r2SCAN meta-GGA gives Ti8VB18 (space group R-3m) a volume per atom of 8.4 Å³ per atom.
r²SCAN+rVV10 gives Cs10Ge4Te3 (space group R3m) a volume per atom of 46.6 Å³ per atom.
r2SCAN meta-GGA predicts that Ni2SnSe3 (space group P21) has a volume per atom of 18.4 Å³ per atom.
r²SCAN+rVV10 predicts that SbP5 (space group P2/m) has a volume per atom of 22.5 Å³ per atom.
r2SCAN meta-GGA gives CuCoO2 (space group C2/m) a volume per atom of 9.8 Å³ per atom. When CuCoO2 (R-3m) is measured, the volume is 10.05 Å³/atom (diffraction).
r2SCAN meta-GGA predicts that CsThCo4Ge4 (space group P4/mmm) has a volume per atom of 20.5 Å³ per atom.
r2SCAN meta-GGA predicts that Ho2ScRu2Si3 (space group Amm2) has a volume per atom of 18.2 Å³ per atom.
r²SCAN+rVV10 gives TiTaO3F3 (space group Pnma) a volume per atom of 14.3 Å³ per atom.
r²SCAN+D4 predicts that β-As2Te3 has a volume per atom of 28.5 Å³ per atom. In the lab, As2Te3 (C2/m) shows a volume of 28.25 Å³/atom (diffraction).
r2SCAN meta-GGA gives Ca3P2 (space group Ia-3) a volume per atom of 30.1 Å³ per atom.
r2SCAN meta-GGA gives ZnZr2N3 (space group R3m) a volume per atom of 12.3 Å³ per atom.
r²SCAN+rVV10 gives Ac2CoGe (space group R3m) a volume per atom of 30.9 Å³ per atom.
r2SCAN meta-GGA predicts that MgNi2Au13CdIn (space group P3) has a volume per atom of 17.0 Å³ per atom.
r2SCAN meta-GGA predicts that NaSr3Fe8As8 (space group C2/m) has a volume per atom of 19.8 Å³ per atom.
HSE06+D3 gives Ni4RhGaAl4 (space group R3m) a volume per atom of 11.6 Å³ per atom.
DFT (PBEsol) gives RhIn3Te (space group Pnma) a volume per atom of 24.9 Å³ per atom.
r2SCAN meta-GGA predicts that Ca2NdAg2 (space group P4/mbm) has a volume per atom of 28.6 Å³ per atom.
HSE06 hybrid DFT gives InGaS2 (space group R3m) a volume per atom of 27.0 Å³ per atom.
r2SCAN meta-GGA predicts that GaAl3O6 (space group R-3) has a volume per atom of 9.1 Å³ per atom.
r2SCAN meta-GGA gives Ba2MgAu3 (space group Pmmn) a volume per atom of 29.0 Å³ per atom.
r²SCAN+rVV10 gives MgSc2HfTe6 (space group P-31m) a volume per atom of 29.5 Å³ per atom.
HSE06 hybrid DFT predicts that La4W6O23Te (space group P1) has a volume per atom of 15.8 Å³ per atom.
r2SCAN meta-GGA gives Ca2Mn2N3 (space group C2/m) a volume per atom of 13.3 Å³ per atom.
r2SCAN meta-GGA gives hexagonal WSi2 a volume per atom of 13.3 Å³ per atom. In experiments on WSi2 (I4/mmm), the volume is 13.48 Å³/atom (diffraction).
HSE06+D3 gives Cu2O (space group Pn-3m) a volume per atom of 12.6 Å³ per atom. Measurements on it find a volume of 12.96 Å³/atom (diffraction).
r2SCAN meta-GGA predicts that MnFe2NiAl4 (space group R-3m) has a volume per atom of 12.5 Å³ per atom.
HSEsol predicts that Ag7BeHgIn23As16Se16 (space group P1) has a volume per atom of 27.2 Å³ per atom.
r2SCAN meta-GGA gives Sr2LaAl2O7 (space group I4/mmm) a volume per atom of 12.0 Å³ per atom.
r2SCAN meta-GGA predicts that LaWN2 (space group Pnma) has a volume per atom of 13.8 Å³ per atom.
r2SCAN meta-GGA predicts that SmBiO3 (space group Ibca) (no spin) has a volume per atom of 16.7 Å³ per atom.
r2SCAN meta-GGA gives BeAlCrO4 (space group P4_122) a volume per atom of 8.5 Å³ per atom.
r2SCAN meta-GGA gives CsZr18Se4S12 (space group Cmm2) a volume per atom of 20.7 Å³ per atom.